Calculated properties

1. RuRh₂Ni in P3m1: PBEsol formation enthalpy 0.07 eV per atom
2. Ca2HfZrO6 in Fm-3m, at 3 GPa: PBEsol (remark: doubtful) hole effective mass (harmonic mean over directions) 1.253 mₑ
3. GeSe, freestanding sheet: HSE06 conduction band minimum below the vacuum level 3.22 eV
4. AgNbO₂S in Ima2: HSE06@PBE computed energy band gap 2.38 eV
5. Pb4SSe2Te in R3m, +1% biaxial strain in the (0001) plane: PBE cell parameter a 4.463 Å, unit cell dimension c 42.88 Å, density 7.720 g/cm^3, mean nearest-neighbour distance 3.107 Å, shortest bond length from Se to its first coordination sphere 3.112 Å, maximum distance from Se to its first-shell neighbors 3.131 Å
6. TiCr3O6 in R3, -2% uniaxial strain along [1-100]: MACE-MPA-0 (machine-learned potential) cell volume per atom 10.6 A^3/atom
7. BaMg2P2 in P-3m1, +2.4% biaxial strain in the (10-10) plane: MACE-MPA-0+D3(BJ) (machine-learned potential) cell volume per atom 24.8 A^3/atom
8. In₂GaP₂Sb in P3m1: r2SCAN (remark: doubtful: it includes the strain energy of another functional's geometry) formation enthalpy -0.25 eV per atom
9. GaSbTe₃ in R3m: vdW-DF-C09 DOS within ~0.2 eV of E_F 0.326 states/eV per atom
10. SbBN2 in Cmm2: rev-vdW-DF2 cell volume per atom 12.7 A^3/atom
11. PbSnO₂Te in I4mm: SevenNet-0 (machine-learned potential) (remark: without LO-TO splitting) highest-frequency Γ mode without LO–TO splitting 456 cm⁻¹
12. La2TiFeO6 in P4/mmm, at 5 GPa: r2SCAN (remark: doubtful) maximum spin magnetic moment on a single atom 2.557 Bohr magnetons
13. CrNbC2 in R-3m: LDA DOS within ~0.2 eV of E_F 0.756 states/eV per atom, average band velocity magnitude at E_F 2.703 10⁵ m/s, spin polarization near E_F 35.10 %, maximum spin magnetic moment on a single atom 1.323 Bohr magnetons
14. Ge₃C in P4̄m2: r2SCAN (remark: doubtful: two programs disagree under PBEsol) Poisson's ratio from the Hill-averaged bulk and shear moduli 0.208
15. Mn₂ZrTiO₆ in R3: SevenNet-0 (machine-learned potential) (remark: without LO-TO splitting) highest-frequency Γ mode without LO–TO splitting 605 cm⁻¹
16. AlGaO₃ in R32: GW (G₀W₀@PBEsol) computed minimum direct band gap 6.496 eV; vs measured: AlGaO3 (alloy, R-3c): band gap 6.45 eV (film, XPS energy-loss onset)
17. Al5InWO12 in P1, +1% biaxial strain in the (001) plane, other dimensions held: PBE hole effective mass (harmonic mean over directions) 3.326 mₑ, strain energy 2.530 meV atom⁻¹, ⟨σ_∥⟩ (tension positive) 4.426 GPa
18. SnTiO₃ in Amm2: rSCAN computed energy band gap 1.48 eV; vs measured: SnTiO3 (R-3): band gap 1.82 eV (powder, diffuse reflectance)
19. Pb₂SSe in Pmmn: MACE-MPA-0 (machine-learned potential) formation enthalpy -0.56 eV per atom
20. ScN in P6₃/mmc, ε_biax = +1.5% in the (0001) plane, all other strains zero: PET-OMat-S (machine-learned potential) strain energy 6.703 meV atom⁻¹, ⟨σ_∥⟩ (tension positive) 5.142 GPa
21. NaCl-type CdS: LAK shear modulus (VRH average) 33.14 GPa, Young's modulus E in the Hill approximation 86.19 GPa, energy difference ΔE with respect to the wurtzite phase 133.4 meV atom⁻¹, Poisson's ratio from the Hill-averaged bulk and shear moduli 0.300, polycrystalline longitudinal sound velocity 4.557 km/s; vs measured: CdS (P63mc): shear modulus 15 GPa, Poisson's ratio 0.364 (isotropic average of measured elastic constants); CdS (hexagonal, P63mc): Young's modulus 42 GPa (polycrystal, 293 K); CdS (hexagonal, point group 6mm, P63mc): longitudinal speed of sound 4500 m/s, or 4.5 km/s (single crystal, extensional mode)
22. MnIr₂NiAl₄ in Cmmm, lattice fixed to that of MnCo₂NiAl₄: PBEsol DOS within ~0.4 eV of E_F 0.407 states/eV per atom, spin polarization near E_F -27.97 %, maximum spin magnetic moment on a single atom 0.987 Bohr magnetons
23. sphalerite ZnSe: PBEsol cell volume per atom 22.4 A^3/atom; vs measured: volume 22.76 Å³/atom (diffraction)
24. Pb₂ScTaO₆ in Amm2: MACE-MPA-0 (machine-learned potential) cell volume per atom 14.3 A^3/atom